{"compound": "NaInS2", "space_group": "R-3m", "method": "PBEsol on HSE06 bands with spin–orbit coupling", "electron mobility averaged over all directions at 300 K [cm²/Vs]": 66.87, "μ_e,ab (300 K) [cm²/Vs]": 74.18, "electron mobility parallel to c at 300 K [cm²/Vs]": 52.23}
{"compound": "cubic copper(I) nitride", "system": "uniaxially strained by +3% along [111]", "measured": "unstrained Cu3N (anti-ReO3, Pm-3m): optical gap 1.92 eV (UV-vis absorption)", "method": "LDA", "computed band gap [eV]": 0.16}
{"compound": "monoclinic Cd4S3Te", "space_group": "Cm", "method": "LDA", "formation energy from the elements [eV per atom]": -0.56}
{"compound": "tetragonal HfMnAu4", "space_group": "P4/mmm", "method": "MS-B86bl", "net magnetization [μ_B/atom]": 0.69}
{"compound": "hexagonal LaPt2Al3", "space_group": "P6/mmm", "method": "PBEsol", "formation energy from the elements [eV per atom]": -0.97}
{"compound": "hexagonal CsICl2 (cesium dichloroiodide)", "space_group": "P63/mmc", "measured": "CsICl2 (R-3m): volume 35.27 Å³/atom (diffraction)", "method": "SCAN+rVV10", "atomic volume [A^3/atom]": 51.2}
{"compound": "hexagonal ZrC (zirconium carbide)", "space_group": "P6/mmm", "system": "same cell size and shape as ZrO", "method": "HSE06", "remark": "without LO-TO splitting", "highest optical phonon frequency at Γ [cm⁻¹]": 792}
{"compound": "Sr3W2O9", "space_group": "R-3m", "method": "DD-RSH-CAM", "computed band gap [eV]": 5.26}
{"compound": "orthorhombic WMoRuPt", "space_group": "Ama2", "method": "r2SCAN", "ρ_calc [g cm⁻³]": 15.79, "nearest-neighbor distance averaged over all atoms [Å]": 2.535, "unit-cell parameter a [Å]": 4.972, "b lattice parameter [Å]": 7.124, "unit cell dimension c [Å]": 6.841, "⟨d⟩ from the W site to its 14 NNs [Å]": 2.875}
{"compound": "orthorhombic Sc2Al2AsS3", "space_group": "Imm2", "method": "LDA", "mean density of states in a window of roughly ±0.4 eV centred on E_F [states/eV per atom]": 0.492, "energy relative to the composition-weighted average of Sc4AsS3 and Al4AsS3 in their I4/mmm forms [meV atom⁻¹]": 103.6}
{"compound": "Al4Sb3As", "space_group": "R-3m", "system": "at 6 GPa", "method": "HSEsol", "atomic volume [A^3/atom]": 20.1}
{"compound": "orthorhombic WO2Cl2 (tungsten(VI) dichloride dioxide)", "space_group": "Pmc21", "system": "-3% biaxial strain parallel to (100)", "measured": "unstrained WO2Cl2 (Cc): band gap 2.8 eV (UV-vis diffuse reflectance)", "method": "M08-SO", "computed smallest direct gap [eV]": 5.352}
{"compound": "rhombohedral Cd2HfSnO6", "space_group": "R3", "method": "MACE-MPA-0 (machine-learned potential)", "G_H [GPa]": 73.37, "Young's modulus (Voigt–Reuss–Hill average) [GPa]": 191.2, "maximum zone-centre phonon frequency ω_max of the modelled cell [cm⁻¹]": 703.6, "energy relative to the composition-weighted average of CdSnO3 and CdHfO3 in their R3c forms [meV atom⁻¹]": 1.314, "polycrystalline Poisson's ratio ν (Hill average)": 0.303, "polycrystalline longitudinal elastic wave velocity v_l [km s⁻¹]": 5.718}
{"compound": "rhombohedral HfSn2Se6", "space_group": "R-3", "system": "under uniaxial strain of +3.6% in the [11-20] direction, other dimensions fixed", "method": "HSE06+D3(BJ)", "computed band gap [eV]": 0.50}
{"compound": "triclinic GaZn2SbSO5", "space_group": "P1", "method": "r2SCAN", "atomic volume [A^3/atom]": 12.2}
{"compound": "Ta2Au", "space_group": "I4/mcm", "method": "rev-vdW-DF2", "mean density of states in a window of roughly ±0.2 eV centred on E_F [states/eV per atom]": 0.742}